DFT results

BiBr3 (C2/m, No. 12) by MS2 → theoretical bandgap energy 2.88 eV
Hg5S3Se2(11-20) surface (R3m, No. 160), film 6.4 angstroms in thickness by DFT-LDA → theoretical bandgap energy 1.06 eV
Sn3STe2 (P-3m1, No. 164) by DFT (PBEsol) → theoretical bandgap energy 0.00 eV
alpha-V2O5 (Pmmn), sheet, 2 layers by optB88-vdW → theoretical bandgap energy 1.90 eV [expt.: bulk V2O5 (orthorhombic layered (Pmmn)): optical gap = 2.3 eV (single crystal, 300 K, transmission EELS)]